Computed values

ottemannite tin sesquisulfide (Pnma, No. 62) / HSE06+D3 / E_f -0.52 eV per atom [observed: formation enthalpy = -254 kJ/mol (at 298 K, by Knudsen effusion)]
rutile titania / r²SCAN / E_f -3.33 eV per atom [observed: formation enthalpy = -225 kcal/mol, or -3.252 eV/atom (rutile, 298 K)]
LaNiSb (P63/mmc) / r2SCAN+rVV10 / E_f -0.97 eV per atom
PbNa4RbSb (R3m, No. 160) / r²SCAN / E_f -0.31 eV per atom
RuTcTi2 (P4/mmm, No. 123) / r²SCAN / E_f -0.70 eV per atom
AuNaTe (Pnma, No. 62) / r²SCAN / E_f -0.63 eV per atom
SrC4O4 (I-4m2) / r²SCAN / E_f -1.14 eV per atom
NaGe2As2 (R-3m, No. 166) / r2SCAN+rVV10 / E_f -0.20 eV per atom
LiLuTl2 (I4/mmm) / r²SCAN / E_f -0.32 eV per atom
GaReSi (P4/nmm, No. 129) / r²SCAN / E_f -0.22 eV per atom
Nb2BaO5 (I-4m2, No. 119) / r²SCAN / E_f -2.98 eV per atom
RbZn2As2H (P3m1) / r²SCAN / E_f -0.35 eV per atom
TiMgLi2O4 (I-4m2, No. 119) / r²SCAN / E_f -2.86 eV per atom
Sb2PoSe2 (R-3m, No. 166) / rev-vdW-DF2 / E_f -0.13 eV per atom
Al3ZnCuSb4 (P-42m, No. 111) / r²SCAN / E_f -0.08 eV per atom
AuPd2Lu (I4/mmm, No. 139) / r²SCAN / E_f -0.87 eV per atom